compound  symmetry  case  theory  volume [Å³ per atom]  observed
lanthanum yttriate  C2/m, #12  -2% biaxial strain parallel to (001)  SevenNet-0 (machine-learned potential)  14.9  -
Co$_3$Fe  P$\bar{6}$m2, #187  -  EAM (force field)  11.2  -
Cd$_3$Mg$_2$Se$_4$Te  Cm, #8  -  PET-OMat-S (machine-learned potential)  30.0  -
C$_2$Mg$_2$Ni$_4$RhRu  I4/mmm, #139  -  PBEsol  11.4  -
FeMn  P4/mmm, #123  -3% biaxial strain parallel to (100)  PET-OMat-S (machine-learned potential)  10.6  -
AlIn$_2$P$_2$Sb  I$\bar{4}$m2, #119  -  LDA  25.9  -
CuSn  Pm$\bar{3}$m, #221  -  PET-OMAD-S (machine-learned potential)  17.9  CuSn (P63/mmc): volume 19.33 Å³/atom (diffraction)
CdMgO$_6$Sn$_2$  Pmn2$_1$, #31  -1.5% biaxial strain parallel to (001)  PBEsol  11.4  -
AsGa$_6$P$_5$  P3m1, #156  -  PBE  21.3  -
Ni$_3$Pd$_5$  Cmm2, #35  -  PET-OMat-S (machine-learned potential)  13.8  -
Rb2NaBiCl6  P4/mmm  +1% biaxial strain in the (001) plane  LDA  30.9  -
CGeNb$_2$ MAX phase  -  -  PBEsol  14.1  -
LaO$_6$Sc$_2$Y  P$\bar{3}$m1, #164  -1.5% biaxial strain parallel to (0001)  r2SCAN  14.1  -
NbO$_6$Sr$_2$Zr  P4/mmm, #123  -  r2SCAN  13.7  -
lanthanum(III) fluoride  P$\bar{3}$m1, #164  P = 12 GPa  PET-MAD-S 1.6 (machine-learned potential)  15.3  LaF3 (P-3c1) at ambient pressure: volume 13.69 Å³/atom (diffraction)
KTlAl2F8  Cmmm  -1% biaxial strain in the (001) plane  PBEsol  13.2  -
O$_6$Pb$_2$TiZr  P4/mmm, #123  -  SevenNet-0 (machine-learned potential)  13.8  -
Ca$_2$F$_6$Pb  P$\bar{3}$m1, #164  -  PBEsol  14.6  -
Ga$_2$MnO$_6$Si  P$\bar{6}$m2, #187  -  PBEsol  10.4  -
AlGaLa$_2$O$_6$  P4/mmm, #123  -  PET-OMat-S (machine-learned potential)  11.5  -
NiSiV  F$\bar{4}$3m, #216  -  MACE-MPA-0 (machine-learned potential)  13.7  -
Sn2Ge2SSe3  Pm  +3% biaxial strain in the (001) plane  rVV10  27.3  -
ordered RuGe$_{0.75}$Si$_{0.25}$  R3, #146  -  PET-OMat-S (machine-learned potential)  14.3  -
magnesium germanium nitride  R$\bar{3}$m, #166  -1% biaxial strain parallel to (0001)  PBEsol  9.3  -
BiO$_6$Pb$_2$Ta  Pmm2, #25  -  LDA  16.2  -
Li4H3O3Cl  P21/m  -  PW91  11.5  -
C$_2$La$_3$Sc$_3$Tl$_2$  P$\bar{4}$m2, #115  -  PET-OMat-S (machine-learned potential)  23.8  -
Ga2NP  R3m  -  PET-OMAD-S (machine-learned potential)  15.5  -
FeMnTa  Amm2, #38  [100] axis strained uniaxially by -2%  PET-OMat-S (machine-learned potential)  12.8  -
ordered Ga$_{0.25}$Al$_{0.75}$N  P$\bar{4}$3m, #215  P = 4 GPa  PBEsol  10.5  -
lithium chromite  C2/m, #12  -  r2SCAN  8.7  LiCrO2 (R-3m): volume 8.76 Å³/atom (diffraction)
Co$_3$Rh$_3$Ru$_2$  P3m1, #156  +3% biaxial strain parallel to (0001)  PBEsol  13.0  -